Simulation summary

We ran LDA on RbAgSnCl₆ (space group P312, No. 149) and found that its bulk modulus B0 is 17 GPa.

When TiMo5 (space group P4/mmm) is calculated with BLYP, the V/N is 16.5 Å³/atom.

When Ca2MgNBi (space group P4/mmm) is calculated with PBEsol, the E_form is -0.94 eV/atom.

In the lab, unstrained Fe3Sn (P63/mmc) shows an ordered moment of 2.2 μB (for Fe, saturation magnetisation). We ran LDA on D019 Fe₃Sn (strained +5.4% in shear between [112̄0] and [0001]) and found that its near-Fermi-level density of states (DOS, window half-width ≈ 0.2 eV) is 0.787 states/eV per atom, its degree of spin polarisation around EF is -14.73 % and its largest atomic spin magnetic moment is 2.236 μ_B.

We ran PBEsol on Sr₂CuO₄ (space group I4/mmm, No. 139) (under 4 GPa) (remark: without LO-TO splitting) and found that its ω_max(Γ) is 601 cm-1.

We ran PBEsol on RuO2 (space group Pa-3) and found that its λe-ph is 0.253 and its average distance an electron travels between collisions at 300 K is 8.181 nm.

When Mn₅S₄Se (space group Cm, No. 8) is calculated with SevenNet-0 (machine-learned potential) (remark: not the ground state), the minimum optical phonon frequency ω_min at the Γ point (imaginary modes negative) is 56.78 cm-1.

We ran SevenNet-l3i5 (machine-learned potential) on AgBC4N4 (space group P-43m) (-3% uniaxial strain along [001], other dimensions held) and found that its strain energy Es is 2.041 meV per atom and its uniaxial stress (tension positive) is -1.175 GPa.

We ran LAK on Zr₂RuN₃ (space group P3̄m1, No. 164) and found that its near-Fermi-level density of states (DOS, window half-width ≈ 0.2 eV) is 0.342 states/eV per atom.

When SrMgZnAl (space group F-43m) (at 1.5 GPa) is calculated with PBEsol, the near-Fermi-level density of states (DOS, window half-width ≈ 0.2 eV) is 0.332 states/eV per atom and the ⟨vF⟩ is 8.592 10⁵ m/s.

We ran LDA on Sb₃Al₂N₅ (space group I4̄m2, No. 119) (in the unit cell of In₃Al₂N₅) and found that its near-Fermi-level density of states (DOS, window half-width ≈ 0.2 eV) is 0.345 states/eV per atom.

When Nb₁₀SnPb (space group C2/m, No. 12) ([100] axis strained uniaxially by -2.25%) is calculated with r2SCAN, the unit cell dimension a is 9.092 angstrom, the length of lattice vector b is 7.045 angstrom, the lattice parameter c is 7.321 angstrom, the mass per unit volume is 9.350 g cm⁻³, the mean NN distance is 2.861 angstrom and the minimum first-shell distance around Nb is 2.852 angstrom.